Task: estimate the PBEsol result for In2O3 in Pbcn (-1.2% uniaxial strain along [001]).
Answer: lattice parameter a 8.016 Å, lattice parameter b 5.544 Å, unit-cell edge length c 5.548 Å, mass density 7.480 g/cm^3, mean distance to the closest neighbouring atom 2.140 Å and minimum first-shell distance around In 2.131 Å
When In2O3 (Pbcn) is measured, a = 7.929, b = 5.482, c = 5.59 Å (powder, on the paper's own axes). When unstrained In2O3 (D5_3, Ia-3) is measured, the density is 7.179 g/cm³.

Task: estimate the PBEsol result for MoCrN2 in No. 164 ([1-100] axis strained uniaxially by +2.25%).
Answer: lattice parameter a 2.809 Å, unit-cell edge length c 5.329 Å, mass density 8.139 g/cm^3, mean distance to the closest neighbouring atom 2.056 Å, minimum first-shell distance around N 2.024 Å and distance from N to its farthest first-shell neighbor 2.158 Å

Task: estimate the PBE result for ZrHf4C2N3 in No. 44 (-1% isotropic strain within the (001) plane).
Answer: lattice parameter a 3.232 Å, lattice parameter b 4.543 Å, unit-cell edge length c 16.39 Å, mass density 12.02 g/cm^3, mean distance to the closest neighbouring atom 2.261 Å and minimum first-shell distance around Zr 2.272 Å

Q: What does LDA give for PtCoHf2Si4 in No. 6 (+4.5% isotropic strain within the (001) plane)?
A: The lattice parameter a is 6.269 Å, the lattice parameter b is 3.101 Å, the unit-cell edge length c is 6.449 Å, the mass density is 9.582 g/cm^3, the mean distance to the closest neighbouring atom is 2.448 Å and the minimum first-shell distance around Hf is 2.615 Å.

Task: estimate the PBE result for LuMn2NiGa2 in P-62m.
Answer: lattice parameter a 8.962 Å and unit-cell edge length c 4.123 Å

Task: estimate the PBEsol result for Al3Ni2Co2 in No. 166 (+2.4% isotropic strain within the (0001) plane).
Answer: lattice parameter a 2.712 Å and distance from Co to its farthest first-shell neighbor 2.712 Å

Task: estimate the PBE result for CuBaOF in No. 129.
Answer: lattice parameter a 3.852 Å, unit-cell edge length c 8.633 Å, mass density 6.115 g/cm^3 and mean distance to the closest neighbouring atom 2.419 Å

Q: What does PBEsol give for RbAuO2 in Cmcm?
A: The lattice parameter a is 4.726 Å, the lattice parameter b is 12.09 Å, the unit-cell edge length c is 6.030 Å, the mass density is 6.060 g/cm^3, the mean distance to the closest neighbouring atom is 2.201 Å and the minimum first-shell distance around Rb is 2.786 Å.
When it is measured, a = 4.56, b = 12.3, c = 5.96 Å (diffraction, on the paper's own axes) and the density is 6.2 g/cm³ (KCuO2 type, X-ray diffraction).

Task: estimate the r2SCAN result for GaIn4Sb5 in No. 44 ([001] axis strained uniaxially by +1.2%).
Answer: lattice parameter a 4.559 Å, lattice parameter b 22.81 Å, unit-cell edge length c 6.546 Å, mass density 5.551 g/cm^3, mean distance to the closest neighbouring atom 2.772 Å and minimum first-shell distance around Ga 2.671 Å

Task: estimate the PBE result for Hg2SSe in P3m1.
Answer: lattice parameter a 4.337 Å, unit-cell edge length c 7.104 Å, mass density 7.352 g/cm^3 and mean distance to the closest neighbouring atom 2.631 Å

Q: What does rev-vdW-DF2 give for SnPbS3 in No. 160 (+1.6% isotropic strain within the (0001) plane)?
A: The lattice parameter a is 3.889 Å, the unit-cell edge length c is 28.12 Å, the mass density is 5.710 g/cm^3, the mean distance to the closest neighbouring atom is 2.673 Å, the minimum first-shell distance around Sn is 2.637 Å and the distance from Sn to its farthest first-shell neighbor is 2.696 Å.
Experiment gives unstrained SnPbS3 (orthorhombic, Pnma) a density of 5.96 g/cm³.

Q: What does PBEsol give for GaIn2As3 in No. 119 (-3% isotropic strain within the (001) plane)?
A: The lattice parameter a is 4.078 Å, the unit-cell edge length c is 18.43 Å, the mass density is 5.680 g/cm^3, the mean distance to the closest neighbouring atom is 2.529 Å, the minimum first-shell distance around As is 2.463 Å and the distance from As to its farthest first-shell neighbor is 2.604 Å.

Q: What does r2SCAN give for rock-salt barium monoxide in No. 225 (under 1 GPa)?
A: The lattice parameter a is 5.559 Å, the mass density is 5.927 g/cm^3, the mean distance to the closest neighbouring atom is 2.780 Å, the minimum first-shell distance around Ba is 2.780 Å, the distance from Ba to its farthest first-shell neighbor is 2.780 Å and the volume strain ε_V is -1.289 %.
Measurements on BaO (Fm-3m) at ambient pressure find a = 5.52 Å (powder, X-ray diffraction). Measurements on BaO (rock salt, Fm-3m) at ambient pressure find a density of 5.992 g/cm³ (298 K, X-ray density).

Q: What does PBE give for Bi3Tl2LiSe6 in No. 12?
A: The lattice parameter a is 14.73 Å, the lattice parameter b is 4.267 Å, the unit-cell edge length c is 12.37 Å, the mass density is 7.270 g/cm^3, the mean distance to the closest neighbouring atom is 2.977 Å and the angle between the a and c axes of the conventional cell is 117.0 degrees.

Task: estimate the PBEsol result for MnWO4 in Cmmm (no spin).
Answer: lattice parameter a 6.513 Å, lattice parameter b 6.643 Å, unit-cell edge length c 2.751 Å, mass density 8.450 g/cm^3 and mean distance to the closest neighbouring atom 1.898 Å
As measured, MnWO4 (huebnerite, P2/c) has a density of 7.12 g/cm³ (specific gravity).

Q: What does rev-vdW-DF2 give for GeBi2Sb2Te7 in P3m1 (-1.6% biaxial strain in the (0001) plane)?
A: The lattice parameter a is 4.278 Å, the unit-cell edge length c is 24.24 Å, the mass density is 7.036 g/cm^3, the mean distance to the closest neighbouring atom is 3.038 Å, the minimum first-shell distance around Te is 2.992 Å and the distance from Te to its farthest first-shell neighbor is 3.261 Å.